Task: estimate the DFT-HSE06 result for Cs3RbAs4H4 (P1).
Answer: formation energy -0.34 eV/atom

In experiments on MoCo3 (P63/mmc), the volume is 11.69 Å³/atom (diffraction).
Task: estimate the HSE12s result for D019 MoCo3 (remark: doubtful).
Answer: volume 14.6 Å³/atom

Task: estimate the revPBE0 result for TlZnRhI6 (P312) (constrained to the TlCdRhI6 lattice).
Answer: calculated smallest direct gap 2.961 eV

Task: estimate the AM05 result for Ca2CdSe3 (Immm).
Answer: calculated smallest direct gap 0.381 eV

Task: estimate the DFT-r2SCAN result for Ba2SbZnN (P4/mmm).
Answer: bulk modulus 43 GPa

Task: estimate the DFT-PBEsol result for C15b Laves phase MgSnCu4.
Answer: density of states within about 0.2 eV of the Fermi level 0.149 states/eV per atom, Drude plasma energy (mean over directions) 4.336 eV and resistivity times mean free path, ρλ (mean over directions) 22.03 10⁻¹⁶ Ω m²

Task: estimate the SevenNet-0 (machine-learned potential) result for CuAl3As2Se2 (P-4m2).
Answer: shear modulus (Hill average) 27.34 GPa, Young's modulus (Hill average) 72.16 GPa, elastic constant C11 110.7 GPa, elastic constant C12 38.07 GPa, elastic constant C13 53.25 GPa and elastic constant C33 90.10 GPa

Q: What does DFT-PBEsol give for TiVW2N4 (Amm2)?
A: The phonon-limited resistivity at 300 K is 18.9 μΩ cm.

Task: estimate the DFT-r2SCAN result for ZnCdInPN4 (Pc) (remark: doubtful).
Answer: mean electronic relative permittivity 5.712 and long-wavelength refractive index (mean over directions) 2.390

Q: What does MACE-MPA-0 (machine-learned potential) give for InGaB3N5 (Cm)?
A: The lowest optical phonon at the zone centre (negative if imaginary) is 110.7 cm⁻¹.

Task: estimate the HISS+SOC result for HfTiGe4 (Amm2) ((001) biaxial strain, ε = +2.4%).
Answer: volume 17.1 Å³/atom

Task: estimate the DFT-PBEsol result for Hf4RhCd (P4/mmm) (constrained to the Hf4RhIn lattice).
Answer: resistivity from phonons at 300 K (in the basal plane) 28.21 μΩ cm, resistivity from phonons at 300 K (along c) 79.40 μΩ cm, electron-phonon coupling constant λ 0.422 and electrons' mean free path at 300 K 5.358 nm